First-principles data

[HISS] MgZn3Te4 in P-43m: calculated energy gap = 2.69 eV [observed: MgZn3Te4 (alloy, F-43m): band gap 2.4 eV (UV-vis-NIR transmittance)]
[r²SCAN] ZrIrCuIn in F-43m: formation enthalpy = -0.51 eV per atom